Computed values

Experimentally, CsAuI4O12 (C2) has a band gap of 2.6 eV.
Task: estimate the r2SCANh result for CsAuI4O12 (P-1).
Answer: calculated electronic band gap 3.21 eV

Q: What does r2SCAN+U give for MnThO3 (Pnma)?
A: The weak magnetisation μ0M is 7.1 mT.

Q: What does the RPA on formation and cohesion (on r2SCAN's orbitals) give for rhombohedral Be3Al2C3 (R-3m, No. 166)?
A: The ΔE_f^RPA is -0.28 eV/atom and the RPA cohesive energy is 4.95 eV/atom.

Task: estimate the DFT (r2SCAN) result for Cu7MgRh6O14 (P-1).
Answer: volume per atom 11.7 Å3/atom

Task: estimate the hybrid DFT (HSE06) result for cubic YB3C3 (Pm-3n, No. 223).
Answer: calculated electronic band gap 1.03 eV

Task: estimate the DFT (r2SCAN) result for orthorhombic Si2O3Se (Ima2, No. 46).
Answer: K_0 26 GPa

Q: What does DFT (r2SCAN) give for hexagonal Y2Si (P-62m, No. 189)?
A: The volume per atom is 25.4 Å3/atom.

Task: estimate the DFT (r2SCAN) result for monoclinic Y3MgSn2 (P2_1/m, No. 11).
Answer: ΔH_f -0.68 eV/atom

Q: What does r2SCAN+U give for tetragonal Sr3CaFe2Re2O11 (P4/mmm, No. 123)?
A: The largest atomic magnetic moment is 3.66 Bohr magnetons, the μ_0M is 0.00 T, the magnitude of the spin polarisation P at the Fermi energy is 0.00 % and the energy of the lowest non-ferromagnetic order relative to the ferromagnetic state is -160 meV per magnetic atom.

Q: What does DFT (r2SCAN) give for orthorhombic Gd3RuO7 (Cmc2_1, No. 36)?
A: The K_0 is 133 GPa.

Task: estimate the DFT (r2SCAN) result for orthorhombic ScIn3O6 (Ibca, No. 73).
Answer: ΔH_f -2.33 eV/atom

Task: estimate the r2SCAN+rVV10 result for tetragonal Ag2Mn4GeTe3 (P-4m2, No. 115).
Answer: largest atomic magnetic moment 4.05 Bohr magnetons, μ_0M 0.00 T, magnitude of the spin polarisation P at the Fermi energy 0.00 % and energy of the lowest non-ferromagnetic order relative to the ferromagnetic state -286 meV per magnetic atom